Computed values

K2MgPuCl6 in P21/c / r2SCAN+U / shortest Mg–Cl distance 2.51 angstrom / shortest Pu–Cl distance 2.86 angstrom / shortest K–Cl distance 3.14 angstrom
Hf3Nb3Sn2 in R32 / r2SCAN meta-GGA / computed E$_{g}$ (with SOC) 0.00 eV
Al$_{8}$Ca$_{3}$Pd$_{3}$ in C2/m, No. 12 / r2SCAN meta-GGA / free-carrier plasma frequency 3.36 eV / rms band velocity at the Fermi level 5.66 ×10⁵ m/s / ρ·λ 26.7 ×10⁻¹⁶ Ω m² / minimum plasma frequency 2.17 eV / largest intraband plasma frequency 4.54 eV / ρλ along the most favorable axis 15.0 ×10⁻¹⁶ Ω m²
Hf$_{3}$IrSb$_{2}$Zr$_{3}$ in P-62m, No. 189 / r2SCAN meta-GGA / shear modulus 72.2 GPa / modulus of elasticity in tension 183 GPa / Poisson ratio 0.27 / mass per unit volume 10.7 g cm⁻³ / bulk modulus −V(∂P/∂V) 131 GPa / universal anisotropy index A^U 0.17
Pt$_{2}$Sn in Pnma, No. 62 / r2SCAN meta-GGA / Im ε$_{inter}$ at ħω = 3 eV 14 / Im ε$_{inter}$ at ħω = 5 eV 9.2
GeRbS$_{4}$Y in P2$_{1}$/m, No. 11 / HSE06 hybrid DFT / computed band gap E$_{g}$ 3.14 eV
MnSnTeO6 in P-31c / r2SCAN+U / avg. Bader vol. (Mn) 10.7 Å³ / avg. Bader vol. (Sn) 10.0 Å³ / avg. Bader vol. (Te) 8.5 Å³ / avg. Bader vol. (O) 13.5 Å³
CsO$_{8}$P$_{2}$U in C2/m, No. 12 / r2SCAN+U / principal EFG component V$_{zz}$ at the Cs site 3.68 ×10²¹ V/m² / η of the EFG at Cs 0.78 / absolute value of the nuclear quadrupole coupling constant of cesium 0.306 MHz / Cs NQR frequency ν$_{NQR}$ (highest line) 0.061 MHz / principal EFG component V$_{zz}$ at the P site -5.28 ×10²¹ V/m² / η of the EFG at P 0.10
LiN$_{3}$Zr$_{2}$ in Immm, No. 71 / r2SCAN meta-GGA / principal EFG component V$_{zz}$ at the Li site -0.185 ×10²¹ V/m² / η of the EFG at Li 0.31 / absolute value of the nuclear quadrupole coupling constant of lithium 0.179 MHz / Li NQR frequency ν$_{NQR}$ (highest line) 0.091 MHz / principal EFG component V$_{zz}$ at the Zr site -1.60 ×10²¹ V/m² / η of the EFG at Zr 0.50
InSc$_{7}$ in Fm-3m, No. 225 / r2SCAN meta-GGA / bulk elastic modulus 58 GPa
CoGe$_{2}$Sc in Pbam, No. 55 / r2SCAN meta-GGA / mean atomic volume 15.2 Å³/atom; vs lab value: volume = 15.38 Å³/atom (diffraction)
Hf$_{4}$PtRh$_{5}$ in C2/m, No. 12 / r2SCAN meta-GGA / free-carrier plasma frequency 3.01 eV / rms band velocity at the Fermi level 4.27 ×10⁵ m/s / ρ·λ 24.1 ×10⁻¹⁶ Ω m² / minimum plasma frequency 2.67 eV / largest intraband plasma frequency 3.37 eV / ρλ along the most favorable axis 19.1 ×10⁻¹⁶ Ω m²